Simulation summary

Calculations on the (100) surface of PtNi2 (Immm, #71) (6.7 Å film) with vdW-DF-C09 yield a work function of 4.5 eV. With PBEsol, we obtain for the (11-20) surface of WMo6 (R-3, #148) (5.9 Å film) a work function of 4.3 eV. With PBE, we obtain for the (100) surface of WPtPd (Imm2, #44) (4.1 Å film) a work function of 4.9 eV. With PBEsol, we obtain for the (100) surface of TiSi (titanium monosilicide) (Cmmm, #65) (5.4 Å film) a work function of 4.1 eV. Calculations on the (0001) surface of CoNi3 (P63/mmc, #194) (6.0 Å film) with LDA yield a work function of 5.3 eV. With PBEsol, we obtain for the (010) surface of TaVF (Cm, #8) (6.1 Å film) a work function of 3.3 eV. Calculations on the (10-10) surface of alpha-tantalum hemicarbide (13.4 Å film) with r2SCAN yield a work function of 3.7 eV. Calculations on the (100) surface of FeSnAs (Pmn21, #31) (7.5 Å film) with PBEsol (remark: doubtful) yield a work function of 4.5 eV. With PBEsol, we obtain for the (100) surface of Re3Ir (I4/mmm, #139) (7.7 Å film) a work function of 5.0 eV. Calculations on a (10-10) film of Na3Bi (about 9 Å thick) with LDA yield a work function of 2.8 eV. With rev-vdW-DF2, we obtain for an ultrathin sheet of 2H graphite (carbon) (2 layers) a work function of 4.5 eV. In the lab, C (graphene, P63/mmc) shows a work function of 4.31 eV (monolayer, film, 300 K, scanning Kelvin probe microscopy with gold-calibrated tip). With PBE, we obtain for the (11-20) surface of theta-TaN (P-6m2) (4.4 Å film) a work function of 4.2 eV. Experiment gives TaN (phase not stated) a work function of 4.3 eV (film, approximate, gate metal). Calculations on the (010) surface of ordered GaAs0.2Sb0.8 (Cm, #8) (6.4 Å film) with LDA yield a work function of 4.8 eV. Calculations on the (001) surface of WMo2Si6 (C222, #21) (19.7 Å film) with optB88-vdW yield a work function of 4.4 eV. With LDA, we obtain for a sheet of VSnS4 (P2/m) (2 layers) a work function of 6.2 eV. Calculations on the (110) surface of TiNiCu (I4mm, #107) (4.3 Å film) with PBE yield a work function of 4.1 eV.